When AgAuS [Cmcm] is calculated with DFT-PBEsol (remark: without LO-TO splitting), the highest optical phonon frequency at Γ is 301 cm-1. When matlockite-type BaFCl [P4/nmm] (at 6 GPa) is calculated with PET-OMAD-S (machine-learned potential) (remark: without LO-TO splitting), the highest optical phonon frequency at Γ is 314 cm-1. When hcp ruthenium metal [P63/mmc] (at 9 GPa) is calculated with GFN1-xTB (tight binding), the lowest optical-branch frequency at the BZ center (negative for an imaginary mode) is 171.5 cm-1. When AgCuSn2 [P-3m1] is calculated with DFT-PBE, the mean density of states in a window of roughly ±0.2 eV centred on E_F is 0.360 states/eV per atom and the mean magnitude of the group velocity on the Fermi surface is 10.25 10⁵ m/s. When BaSr2Al3Si3H3 [R3] is calculated with PET-OMAD-S (machine-learned potential), the isotropic aggregate V_S is 3.313 km s⁻¹ and the elastic Debye temperature θ_D is 407.7 K. When B2 RuGa [Pm-3m] (+1% biaxial strain in the (110) plane) is calculated with DFT (LDA), the lowest optical-branch frequency at the BZ center (negative for an imaginary mode) is 209.3 cm-1. We ran vdW-DF on Sr3LaBi2 [Immm] (remark: doubtful: it includes the strain energy of another functional's geometry) and found that its ΔH_mix relative to Sr2Bi (I4/mmm) and La2Bi (I4/mmm) is 40.31 meV atom⁻¹. Measurements on BP (F-43m) find a smallest direct gap of 4.25 eV (film, photo- and electroreflectance). We ran hybrid DFT (HSE06) on cubic boron monophosphide (at 4 GPa) and found that its calculated E_g (direct) is 4.426 eV. As measured, SiO2 (P3221) at ambient pressure has a volume of 12.58 Å³/atom (298 K, diffraction). We ran PET-OMat-S (machine-learned potential) on β-cristobalite silicon dioxide [I-42d] (at 8 GPa) and found that its volume per atom is 12 A^3/atom. When CdHgSe2 [P3m1] is calculated with DFT-PBEsol, the volume per atom is 29 A^3/atom. In the lab, unstrained ZnO (zinc blende, F-43m) shows a band gap of 3.27 eV. When B3 zinc(II) oxide (uniaxial strain ε = +2.4% along [110]) is calculated with GW (G0W0 from PBE), the calculated band-gap energy is 1.7 eV. We ran RPBE on GaAlN2 [P3m1] and found that its electron effective mass m* is 0.22 m_e. We ran DFT-PBE on Ti2IrAl [P4/mmm] and found that its mean density of states in a window of roughly ±0.2 eV centred on E_F is 1.003 states/eV per atom and its mean magnitude of the group velocity on the Fermi surface is 3.127 10⁵ m/s. We ran DFT-PBE on δ-TiCu and found that its (ρλ)_ab is 4.801 10⁻¹⁶ Ω m² and its ρλ along the c-axis is 7.379 10⁻¹⁶ Ω m². We ran MACE-MPA-0 (machine-learned potential) on SnSi3 [Fmm2] ((001) biaxial strain, ε = +1%) and found that its volume per atom is 25 A^3/atom. We ran DFT-PBEsol on YGaN2 [P-4m2] ((001) biaxial strain, ε = -1%) and found that its cell length a is 3.424 Å, its cell parameter along the c axis is 4.897 Å, its calculated density is 5.399 g/cm3, its average nearest-neighbor distance is 2.059 Å, its smallest first-neighbour distance of gallium is 2.009 Å and its longest Ga–X distance (X = first-shell neighbor) is 2.009 Å. When fluorite-type cobalt disilicide (uniaxial strain ε = +1% along [110]) is calculated with GFN1-xTB (tight binding), the ΔE vs. the undeformed cell is 0.608 meV atom⁻¹ and the uniaxial tensile stress (negative in compression) is 1.385 GPa. When Ta3TiC4 [I4/mmm] is calculated with DFT (r2SCAN), the volume per atom is 11 A^3/atom. We ran PET-OMAD-S (machine-learned potential) on VPd2 [Immm] and found that its Hill shear modulus is 88.68 GPa, its VRH-averaged elastic modulus E is 233.5 GPa, its Voigt-Reuss-Hill Poisson ratio ν_VRH is 0.317, its v_L (polycrystal) is 5.596 km s⁻¹, its isotropic aggregate V_S is 2.900 km s⁻¹ and its elastic Debye temperature θ_D is 402.4 K. When ZrHfC2 [P4/mmm] is calculated with DFT-PBEsol, the elastic tensor component C33 is 524.4 GPa, the elastic tensor component C44 is 163.9 GPa, the Voigt-Reuss-Hill Poisson ratio ν_VRH is 0.205, the v_L (polycrystal) is 7.048 km s⁻¹, the isotropic aggregate V_S is 4.292 km s⁻¹ and the elastic Debye temperature θ_D is 608.6 K. When unstrained SrO (NaCl structure, Fm-3m) is measured, the smallest direct gap is 5.79 eV (2 K, at X). We ran revPBE on rock-salt SrO [Fm-3m] (-1% biaxial strain in the (001) plane) and found that its calculated E_g (direct) is 3.400 eV. Experimentally, AlAs (F-43m) has a = 5.661 Å (zincblende, 298 K) and a density of 3.79 g/cm³ (298 K). When cubic aluminium arsenide is calculated with DFT-PBEsol, the cell length a is 5.679 Å, the calculated density is 3.695 g/cm3 and the average nearest-neighbor distance is 2.459 Å. We ran GFN1-xTB (tight binding) on Ge3Si [P3m1] ((0001) biaxial strain, ε = -3%) and found that its volume per atom is 23 A^3/atom. We ran DFT-PBEsol on Ti2PtAl [P3m1] and found that its elastic tensor component C13 is 96.98 GPa, its elastic tensor component C33 is 304.7 GPa, its elastic tensor component C44 is 71.32 GPa, its direction-averaged Drude plasma frequency is 3.583 eV, its basal-plane Drude plasma energy ħω_p is 4.191 eV and its ħω_p,c is 1.843 eV.